DFT results

| crystal | space group | system | functional | remark | highest-frequency Γ mode without LO–TO splitting [cm^-1] | measured |
|---|---|---|---|---|---|---|
| KIrSe$_{2}$ | P$\bar{3}$m1, no. 164 | - | PBEsol0 | without LO-TO splitting | 237 | - |
| HfTiN$_{2}$O | I4mm, no. 107 | (110) in-plane biaxial strain of -1.6% | BLYP+U | without LO-TO splitting | 803 | - |
| hcp Co | - | under uniaxial strain of +2% in the [1$\bar{1}$00] direction | LDA | without LO-TO splitting | 277 | - |
| SnSb2Te4 | R-3m | - | rVV10 | without LO-TO splitting | 153 | highest zone-centre phonon = 162.4 cm⁻¹ (rhombohedral septuple-layer, single crystal, 300 K, Raman) |
| LaInS$_{2}$ | Pmma, no. 51 | - | PBEsol | without LO-TO splitting | 222 | - |
| BaSrCaTeO6 | Cm | - | r²SCAN | without LO-TO splitting | 741 | - |
| Mn$_{2}$As | P4/nmm, no. 129 | in the Mn$_{2}$Sb lattice | PET-OMat-S (machine-learned potential) | without LO-TO splitting | 231 | - |
| RbKCsTiOF5 | Imm2 | - | SevenNet-l3i5 (machine-learned potential) | without LO-TO splitting | 839 | - |
| HfZr$_{2}$Se$_{3}$Te$_{3}$ | P3m1, no. 156 | under an applied pressure of 4.5 GPa | rVV10 | without LO-TO splitting | 244 | - |
| Mg$_{2}$CdZnO$_{4}$ | P$\bar{4}$m2, no. 115 | under uniaxial strain of -1% in the [001] direction | r²SCAN | without LO-TO splitting | 625 | - |
| Al3PSb2 | I-4m2 | at 3 GPa | PBEsol | without LO-TO splitting | 395 | - |
| RuPt | P4/mmm, no. 123 | - | HSE06 | without LO-TO splitting | 208 | - |
| Cd3ZnSe4 | R3m | - | r²SCAN | without LO-TO splitting | 222 | - |
| GaAl$_{4}$P$_{5}$ | Imm2, no. 44 | - | r²SCAN | without LO-TO splitting | 455 | - |
| In$_{4}$S$_{5}$Te | C2/m, no. 12 | - | MACE-MPA-0 (machine-learned potential) | without LO-TO splitting | 294 | - |
| BaMg$_{2}$Ag$_{4}$ | I4/mmm, no. 139 | - | PBEsol | without LO-TO splitting | 331 | - |
| AuBi | Cmcm, no. 63 | - | LDA | without LO-TO splitting | 159 | - |
| Cd$_{2}$Zn$_{3}$S$_{2}$Se$_{3}$ | R3m, no. 160 | (11$\bar{2}$0) biaxial strain, ε$_{∥}$ = +2%, ε$_{⊥}$ = 0 | HSE06 | without LO-TO splitting | 306 | - |
| Al$_{2}$PAsO$_{8}$ | Cmmm, no. 65 | [001]–[100] shear strain: +1.2% | r²SCAN | without LO-TO splitting | 895 | - |
| VMo5 | Cmmm | - | PBEsol | without LO-TO splitting | 288 | - |
| AuNi$_{2}$Zn | I$\bar{4}$m2, no. 119 | in the AuCu$_{2}$Zn lattice | PBEsol | without LO-TO splitting | 201 | - |
| BSe | Fmm2, no. 42 | - | HSE06+D3 | without LO-TO splitting | 1016 | - |
| CsRbBr2 | P4/mmm | - | PBEsol | without LO-TO splitting | 94 | - |
| γ-InSe | R3m | -2% biaxial strain in the (0001) plane | r2SCAN+D3(BJ) | without LO-TO splitting | 237 | unstrained InSe (gamma (layered), R3m): highest zone-centre phonon = 227 cm⁻¹ (Raman) |
| KNaS | Pnma | on the lattice of KCuS | PBEsol | without LO-TO splitting | 403 | - |
| Cs$_{2}$LiWF$_{6}$ | Fm$\bar{3}$m, no. 225 | - | PBEsol | without LO-TO splitting | 498 | - |
| TiAg | Pmma | -2.4% biaxial strain in the (010) plane | r²SCAN | without LO-TO splitting | 241 | - |
| chalcopyrite LiInTe2 | I-42d | +1.6% biaxial strain in the (110) plane | r²SCAN | without LO-TO splitting | 305 | - |
| Ba2LuPO6 | Fm-3m | - | PBEsol | without LO-TO splitting | 751 | - |
| Cu$_{2}$InScO$_{4}$ | C2/m, no. 12 | - | PBEsol | without LO-TO splitting | 676 | - |
| BaIr2B2 | Fddd | - | PBEsol | without LO-TO splitting | 743 | - |
| In3AlN4 | Pm | - | PBEsol | without LO-TO splitting | 660 | - |